DFT-PBEsol gives orthorhombic VTa3S10 (Amm2) a formation energy per atom of -0.6 eV per atom.
RPBE predicts that cubic HfCu (Pm-3m) has a formation energy per atom of -0.1 eV per atom.
MS2 gives orthorhombic CdMgSeTe (Pmm2) a formation energy per atom of -0.8 eV per atom.
PBE+D3(BJ) predicts that Hf3TiTe8 (P2/m) has a formation energy per atom of -0.8 eV per atom.
PET-MAD-S 1.6 (machine-learned potential) predicts that tetragonal Ge3Si (P-4m2) has a formation energy per atom of 0.0 eV per atom.
PET-MAD-S 1.6 (machine-learned potential) gives TiNb4N5 (Immm) a formation energy per atom of -1.3 eV per atom.
PBE+D3(BJ) gives trigonal MoReTi2S8 (P3m1) a formation energy per atom of -1.0 eV per atom.
DFT (LDA) gives InAlGaN3 (Cm) a formation energy per atom of -0.9 eV per atom.
SevenNet-l3i5 (machine-learned potential) predicts that W3MoCrN5 (P3m1) has a formation energy per atom of -0.3 eV per atom.
PBE+U gives hexagonal Eu5MgSb3 (P63/mcm) a formation energy per atom of -0.8 eV per atom.
PET-OMat-S (machine-learned potential) predicts that In4N2PSb (Cm) has a formation energy per atom of 0.2 eV per atom.
vdW-DF gives rhombohedral Al2Se2Te (R-3m) a formation energy per atom of -0.7 eV per atom.
DFT-PBE gives monoclinic NbLaLi4N4 (P2/m) (remark: doubtful: it includes the strain energy of another functional's geometry) a formation energy per atom of -0.8 eV per atom.
DFT-PBE gives hexagonal Bi4Co6Li (P-6m2) (remark: doubtful) a formation energy per atom of 0.4 eV per atom.
DFT-PBE predicts that Ti2TaCu3 (P3m1) (remark: doubtful: it includes the strain energy of another functional's geometry) has a formation energy per atom of 0.2 eV per atom.
MACE-MPA-0 (machine-learned potential) gives tetragonal AlZnTi6C2 (P4/mmm) a formation energy per atom of -0.6 eV per atom.
revPBE gives tetragonal strontium aluminum tantalate (Sr2AlTaO6) (P4/mmm) (remark: doubtful: it includes the strain energy of another functional's geometry) a formation energy per atom of -2.8 eV per atom.
DFT (r2SCAN) predicts that rhombohedral ScFeO3 (R32) (remark: not the ground state; doubtful: it includes the strain energy of another functional's geometry) has a formation energy per atom of -2.7 eV per atom.
MACE-MPA-0 (machine-learned potential) predicts that SnGeTe4 (Cmmm) (remark: doubtful: it relaxed to a cell whose proportions differ from the given one's by over 8%) has a formation energy per atom of 0.1 eV per atom.
MACE-MPA-0 (machine-learned potential) gives monoclinic SiGeS4 (P21) a formation energy per atom of -0.4 eV per atom.
DFT-PBEsol predicts that tetragonal vanadia (V2O5) (I4/mmm) has a formation energy per atom of -2.2 eV per atom. In experiments on V2O5 (Pmmn), the formation enthalpy is -2.296 eV/atom (powder, 298 K, standard enthalpy quoted from the CRC Handbook).
DFT-PBE gives tetragonal AlZnNi6C2 (P4/mmm) a formation energy per atom of -0.2 eV per atom.
r²SCAN+rVV10 gives tetragonal Al4PtCoRh2 (P4/mmm) (remark: doubtful: it includes the strain energy of another functional's geometry) a formation energy per atom of -1.0 eV per atom.
DFT (r2SCAN) gives monoclinic BiSbSeTe2 (Cm) (remark: doubtful: it includes the strain energy of another functional's geometry) a formation energy per atom of -0.2 eV per atom.
DFT-PBEsol gives cubic AgLiSe (F-43m) a formation energy per atom of -0.6 eV per atom.
vdW-DF-C09 gives Hf5AlSiC3 (R3m) a formation energy per atom of -0.9 eV per atom.
DFT (r2SCAN) gives monoclinic Bi3AsSeTe5 (Cm) a formation energy per atom of -0.2 eV per atom.
MACE-MPA-0 (machine-learned potential) gives cubic hafnium dioxide a formation energy per atom of -3.7 eV per atom. When HfO2 (phase not stated) is measured, the formation enthalpy is -1140 kJ/mol (298 K).
DFT-PBE gives orthorhombic CoIrSi2 (Pmn21) a formation energy per atom of -0.6 eV per atom.
MACE-MPA-0 (machine-learned potential) predicts that hexagonal WHfN2 (P-6m2) has a formation energy per atom of -0.9 eV per atom.
DFT-PBE gives ZrCo6Ge6 (P6/mmm) a formation energy per atom of -0.3 eV per atom.
MACE-MPA-0+D3(BJ) (machine-learned potential) gives trigonal AlGaCu2O4 (P-3m1) a formation energy per atom of -1.8 eV per atom.